Computed values

TiW₂NbC₂ [No. 6], keeping the TiTa₂NbC₂ lattice
functional: PBEsol
electron-phonon interaction constant lambda: 0.295
electronic mean free path at T = 300 K: 7.918 nm

BeGaAlSe₄ [No. 82]
functional: B3LYP+SOC
remark: without LO-TO splitting
highest-frequency Γ mode without LO–TO splitting: 460 cm^-1

B19 WIr [Pmma], -2.25% biaxial strain in the (010) plane, other dimensions held
functional: r2SCAN
lowest Γ-point phonon frequency excluding acoustic modes (imaginary reported as negative): 105.5 cm^-1

La₃NOSeS [No. 8]
functional: PBEsol
harmonic mean of the directional hole effective masses: 1.453 mₑ
maximum zone-centre vibrational frequency of the computational cell: 531.6 cm^-1
alloy formation enthalpy from the C2/m parent compounds La₃NOS₂ and La₃NOSe₂: 5.667 meV per atom

Ge2Si [I41/amd], -1% biaxial strain in the (110) plane
functional: PBEsol on HSE06 bands+SOC
directionally averaged hole mobility at 300 K: 3933 cm² V⁻¹ s⁻¹
μp (∥ strained plane, avg., 300 K): 4400 cm² V⁻¹ s⁻¹

Y₃RhAl₃Ge₂ [No. 189]
functional: PET-OMat-S (machine-learned potential)
K0: 89 GPa

Heusler ScPd2Sn [Fm-3m]
functional: PBEsol
electron-phonon interaction constant lambda: 0.790
electronic mean free path at T = 300 K: 3.406 nm
experiment: electron–phonon coupling constant = 0.52 (polycrystal, by McMillan's formula, inverted McMillan formula from Tc and the Debye temperature)

CAsO₃ [No. 166]
functional: HSE06+D3
D_calc: 3.894 g/cm^3
mean nearest-neighbor separation: 1.491 Å
lattice parameter a: 4.740 Å
length of lattice vector c: 17.74 Å
avg. NN distance at the As site (6 neighbors): 2.373 Å

PtNi3Se6 [R3]
functional: BLYP+U
DOS near EF (about ±0.2 eV): 0.579 states/eV per atom

Al₃In₅ [No. 38]
functional: rev-vdW-DF2
remark: doubtful: it includes the strain energy of another functional's geometry
formation energy: 0.16 eV/atom

CsRbLi₂Hg₂S₄ [No. 35]
functional: GW (G0W0 from PBEsol)
computed min. direct gap: 4.041 eV

CdZnSi2Sb2P2 [C2]
functional: r2SCAN
formation energy: -0.10 eV/atom